First-principles data

We ran r2SCAN+SOC on Hf2NbC3 (P-3m1) (-0.8% uniaxial strain along [0001]) and found that its atomic volume is 12 Å^3/atom.

We ran HISS on RuNi$_{3}$Al$_{4}$ (P4/mmm, no. 123) and found that its electronic DOS in a window of about ±0.2 eV centered on the Fermi energy is 0.210 states/eV per atom.

When BaSi2 (P4332) (-1.2% biaxial strain in the (001) plane) is calculated with GGA-PBEsol, the lowest Γ-point phonon frequency excluding acoustic modes (imaginary reported as negative) is 55.77 cm⁻¹.

When stannite CZGeS (-1.5% biaxial strain in (001), no Poisson relaxation) is calculated with M05-2X, the calculated electronic band gap is 4.6 eV. When unstrained Cu2ZnGeS4 (stannite, I-42m) is measured, the band gap is 2.25 eV (300 K, direct).

We ran r²SCAN on beta-cristobalite SiO2 (I-42d) (+4.5% shear strain between [110] and [001]) (remark: without LO-TO splitting) and found that its maximum zone-center phonon frequency (no LO-TO splitting) is 1139 cm⁻¹. As measured, unstrained SiO2 (rutile (stishovite), P42/mnm) has a highest zone-centre phonon of 967 cm⁻¹ (Raman scattering).

When Sn$_{3}$Si$_{7}$ (I-4m2, no. 119) ((001) in-plane biaxial strain of -1%) is calculated with r²SCAN, the lowest Γ-point phonon frequency excluding acoustic modes (imaginary reported as negative) is 36.13 cm⁻¹.

When Al$_{3}$PAsSb (C222$_{1}$, no. 20) is calculated with GGA-PBEsol (remark: without LO-TO splitting), the maximum zone-center phonon frequency (no LO-TO splitting) is 414 cm⁻¹.

When BeZnS$_{2}$ (Cm, no. 8) is calculated with PET-MAD-S 1.6+D3(BJ) (machine-learned potential), the K$_{0}$ is 86 GPa.

We ran PET-MAD-S 1.6 (machine-learned potential) on LiZn$_{2}$GaPb (I-4m2, no. 119) and found that its atomic volume is 22 Å^3/atom.

We ran mBEEF on Re$_{3}$S$_{5}$Te (Cm, no. 8) and found that its electronic DOS in a window of about ±0.2 eV centered on the Fermi energy is 0.626 states/eV per atom.

We ran r²SCAN on Y$_{3}$ZnHgIn (I4/mmm, no. 139) and found that its crystal density is 7.176 g/cm³, its average nearest-neighbor distance is 3.162 Å, its a is 5.138 Å, its lattice parameter c is 22.70 Å, its average distance d$_{avg}$ from Zn to the 14 nearest atoms is 3.371 Å and its average distance d$_{avg}$ from Hg to the 14 nearest atoms is 3.374 Å.

We ran LDA on Ba2CuAu (P63/mmc) (-1.5% uniaxial strain along [1-100]) (remark: doubtful: this method may have relaxed the cell to another structure than the given one) and found that its atomic volume is 34 Å^3/atom.